Computed values

We ran GW (G0W0 from r²SCAN) on Ca$_{4}$Cd$_{2}$SbAsBi$_{2}$ (Cm) (using the Ca$_{4}$Zn$_{2}$SbAsBi$_{2}$ cell parameters) and found that its computed minimum vertical band gap is 1.093 eV.
We ran LDA+SOC on rhombohedral MoS$_{2}$ (uniaxially strained by +2% along [1-100]) and found that its energy difference ΔE with respect to the unstrained lattice is 4.533 meV atom⁻¹ and its uniaxial stress (tension positive) is 4.254 GPa.
When YNbO$_{4}$ (C2/m) is calculated with r²SCAN+rVV10, the volume per atom is 15 Å^3/atom. Experiment gives YNbO4 (C2/c) a volume of 12.36 Å³/atom (diffraction).
When Ti$_{4}$NbV$_{3}$Si$_{4}$ (I-42m) is calculated with SevenNet-l3i5 (machine-learned potential), the G$_{VRH}$ is 43.41 GPa, the E$_{Hill}$ is 119.8 GPa, the C11 is 294.6 GPa, the C12 is 80.12 GPa, the C13 is 106.6 GPa and the C33 is 321.4 GPa.
When HfTiMnNi (P4mm) is calculated with OFR2, the formation energy from the elements is -0.4 eV/atom.
When cuprite Cu$_{2}$O is calculated with r²SCAN, the computed minimum vertical band gap is 0.769 eV. In experiments on it, the band gap is 2.17 eV (cuprite).
We ran HSE12 on InGa2SbAs2 (Cm) and found that its computed energy gap is 0.8 eV.
When Mg$_{3}$Zn$_{3}$S$_{2}$Se$_{2}$Te$_{2}$ (P1) is calculated with r²SCAN (remark: doubtful), the harmonic mean of the directional hole effective masses is 0.600 m_0.
When Ag$_{8}$SF$_{6}$ (R-3) is calculated with GGA-PBEsol, the C44 is 11.97 GPa, the ν$_{VRH}$ is 0.448, the polycrystalline longitudinal sound velocity is 3.443 km/s, the polycrystalline shear wave velocity is 1.061 km/s and the Debye temperature from elastic constants is 144.2 K.
We ran PET-OMat-S (machine-learned potential) on HgAuBi2As2 (Pm) (remark: doubtful: this method may have relaxed the cell to another structure than the given one) and found that its lowest ω$_{opt}$(Γ) (< 0 if imaginary) is 27.43 cm⁻¹.
When CsCu2BiCl6 (R-3) (-2% uniaxial strain along [0001]) is calculated with r²SCAN, the avg. transverse strain ε$_{T}$ is 0.838 %.
We ran GGA-PBEsol on BaMgAg (P4/nmm) and found that its volume per atom is 30 Å^3/atom.
When ScZr$_{2}$N$_{3}$ (P-3m1) is calculated with GGA-PBEsol (remark: doubtful: two programs disagree under PBEsol), the C11 is 465.6 GPa.
When BaHN (Cmcm) is calculated with MACE-MPA-0 (machine-learned potential), the volume per atom is 19 Å^3/atom.
When GaAl$_{2}$BN$_{4}$ (I-4) is calculated with MS1, the volume per atom is 9 Å^3/atom.
When RuTiAl (I4mm) (under +6.75% shear between [110] and [001]) is calculated with GGA-PBEsol, the lowest ω$_{opt}$(Γ) (< 0 if imaginary) is 172.8 cm⁻¹.
We ran HSE06 on MnSn$_{4}$ (Im-3m) and found that its formation energy from the elements is 0.1 eV/atom.
We ran HSE06 on Ca$_{2}$Rh$_{2}$Hg (Immm) (using the Ca$_{2}$Rh$_{2}$Zn cell parameters) and found that its average DOS within approximately ±0.2 eV of the Fermi level is 0.338 states/eV per atom.
We ran MN12-SX on CsNa2RhCl6 (R-3, no. 148) (at 4 GPa) and found that its computed energy gap is 4.3 eV.
We ran HSE06 on Ba$_{2}$HfZrP$_{4}$ (P2/m) and found that its computed energy gap is 0.0 eV.
We ran HSE06 on LaNb$_{2}$Ru$_{3}$ (P4/mmm) (ε$_{biax}$ = +0.8% in the (100) plane) and found that its average DOS within approximately ±0.2 eV of the Fermi level is 0.520 states/eV per atom, its energy difference ΔE with respect to the unstrained lattice is 2.691 meV atom⁻¹ and its mean in-plane stress σ$_{∥}$ (positive = tensile) is 2.961 GPa.
We ran LDA on Be$_{4}$Se$_{3}$O (P-43m) (uniaxially strained by +2% along [110]) and found that its volume per atom is 14 Å^3/atom.
When LaYAgZn (F-43m) is calculated with HSE06, the computed energy gap is 0.0 eV.
We ran MVS on Hf$_{4}$N (Pm-3m) and found that its average DOS within approximately ±0.2 eV of the Fermi level is 0.802 states/eV per atom.